Compound & Symmetry & System & Functional & Remark & Result & lab value \\
\hline
Cu2SrSnSe4 (copper strontium tin selenide) & I-42m, no. 121 & at a pressure of 2 GPa & HSE06 & - & computed lowest direct bandgap 1.271 eV & - \\
OsReO6 & - & sheet, +0.8% biaxial strain in its plane & PBEsol & doubtful & vacuum work function 6.05 eV & - \\
Pt-Ni-Cd compound Pt3Ni3Cd2 & Pmmm, no. 47 & - & r2SCAN & - & D(E) averaged from about 0.2 eV below to about 0.2 eV above E_F 0.643 states/eV per atom; spin polarisation of the electronic states near the Fermi level -47.40 %; G_H 63.09 GPa; polycrystalline Young's modulus (Hill) 169.6 GPa; maximum local spin moment 0.779 μ_B; Poisson's ratio from the Hill-averaged bulk and shear moduli 0.344 & - \\
ZrLi2Na2S2O2 & C2/m, no. 12 & - & r2SCAN & - & E_f -2.04 eV/atom & - \\
CrNi6Pb & P4/mmm & - & AM05 & - & magnetic moment per atom 0.22 μB/atom & - \\
Cu2Ag2EuLaGe4 & C222, no. 21 & - & HSE06 & - & magnetic moment per atom 0.70 μB/atom & - \\
AuGaS2 (gold gallium sulfide) & P42/m, no. 84 & fixed AuAlS2 cell & HSE06 & - & C33 57.72 GPa; C44 4.79 GPa; Poisson's ratio from the Hill-averaged bulk and shear moduli 0.262; polycrystalline P-wave velocity 1.936 km/s; transverse sound velocity v_t of the polycrystalline aggregate 1.099 km/s; θ_D^el 117.7 K & - \\
Pt-Mg compound Pt3Mg7 & Im-3m, no. 229 & - & MACE-MPA-0 (machine-learned potential) & without LO-TO splitting & highest Γ-point phonon frequency 297 1/cm & - \\
Cd6Zn3BeS2Te8 & P1, no. 1 & - & r2SCAN & - & hole effective mass (harmonic mean over directions) 0.449 mₑ & - \\
CdGeI4 & C2/m, no. 12 & at a pressure of 2 GPa & HSE06 & - & computed lowest direct bandgap 2.735 eV & - \\
CuAgAl2S3Te & Cm & - & r2SCAN & - & computed band gap 1.43 eV & - \\
Ru2As3N & Pm, no. 6 & - & MVS & - & reflectance at 589 nm 45.64 %; n at 589 nm 4.636; Im(ñ) at 589 nm 1.533; n at 193 nm 1.911; Im(ñ) at 193 nm 2.591 & - \\
ThZrTiO6 (thorium zirconium titanium oxide) & Cm, no. 8 & +1.6% uniaxial deformation along [100], cell otherwise fixed & HSE06 & doubtful & hole effective mass (harmonic mean over directions) 1.492 mₑ & - \\
AgInTe2 (silver indium telluride) & Pmn21, no. 31 & - & r2SCAN & - & mass per unit volume 5.777 g/cm^3; mean NN distance 2.764 Å & AgInTe2 (chalcopyrite, I-42d): density = 6.12 g/cm³ (X-ray) \\
BiCu2Ba2SbF2 & P4mm, no. 99 & - & PBEsol & - & D(E) averaged from about 0.2 eV below to about 0.2 eV above E_F 0.347 states/eV per atom & - \\
NbTe4 & P4/mcc & - & r2SCAN & - & mean atomic volume 30.2 A^3/atom & volume = 27.67 Å³/atom (diffraction) \\
GaAlTeSSe & Pc, no. 7 & strained +1.12% in shear between [100] and [010] & r2SCAN & doubtful: the result may have an error that comes from the set-up or the analysis & m_e* 1.56 mₑ & - \\
Al5Ga3N8 & C222 & +0.75% uniaxial strain along [100] & r2SCAN & - & strain energy E_s 0.709 meV per atom; uniaxial tensile stress (negative in compression) 3.683 GPa & - \\
Y2CuZn4Ga3 & P-4m2 & +2% biaxial strain in the (100) plane & HSE06 & - & mean atomic volume 18.5 A^3/atom & - \\
Co-Ga compound Co3Ga & Pm-3m, no. 221 & +2% biaxial strain in (001), no Poisson relaxation & PBEsol+SOC & - & D(E) averaged from about 0.2 eV below to about 0.2 eV above E_F 1.657 states/eV per atom; maximum local spin moment 1.407 μ_B; largest orbital moment magnitude on any atom 0.112 μ_B & - \\
CaPbSn2O6 & Pmm2 & at 6 GPa & LDA & - & computed band gap 1.51 eV & - \\
Cr2TaMoC4 (chromium tantalum molybdenum carbide) & Pmm2, no. 25 & - & HSE06 & doubtful: it includes the strain energy of another functional's geometry & E_f 0.24 eV/atom & - \\
Fe-Ag-Ga compound Fe2AgGa3 & P4/mmm, no. 123 & - & MACE-MPA-0 (machine-learned potential) & doubtful: it relaxed to a cell whose proportions differ from the given one's by over 8% & lowest optical-branch frequency at the BZ center (negative for an imaginary mode) 49.74 1/cm & - \\
Zn2P2O7 & P21/c & - & PBEsol & - & m_e* 0.42 mₑ & - \\
ordered Sn0.2Ge0.4Si0.4 & Imm2, no. 44 & - & PBEsol & - & E_f 0.08 eV/atom & - \\
Zn4PbS3Se2 & I-4m2, no. 119 & - & PBEsol & - & lowest optical-branch frequency at the BZ center (negative for an imaginary mode) -45.07 1/cm & - \\
Co3PtCu & R3m & at 2.5 GPa & r2SCAN & - & mean atomic volume 12.0 A^3/atom & - \\
V-Au-Al compound V2AuAl & I4/mmm, no. 139 & fixed Ta2AuAl cell & r2SCAN & - & C13 54.68 GPa; C33 159.8 GPa; C44 69.46 GPa; Poisson's ratio from the Hill-averaged bulk and shear moduli 0.276 & - \\
Lu2O3 (lutetium oxide) & Cmcm, no. 63 & biaxially strained by -2% in the (010) plane & HSE06 & - & computed band gap 3.97 eV & unstrained Lu2O3 (cubic, Ia-3): band gap = 5.8 eV \\
Sn4PdNiRu2Ta4 & I-4, no. 82 & - & MACE-MPA-0 (machine-learned potential) & - & mean atomic volume 19.3 A^3/atom & - \\
NaCa2GaO4 (sodium calcium gallium oxide) & I-42m, no. 121 & - & PBEsol & - & mean atomic volume 14.7 A^3/atom & - \\
ZnHgS2 & P21/m & - & rev-vdW-DF2 & - & hole effective mass (harmonic mean over directions) 0.286 mₑ & - \\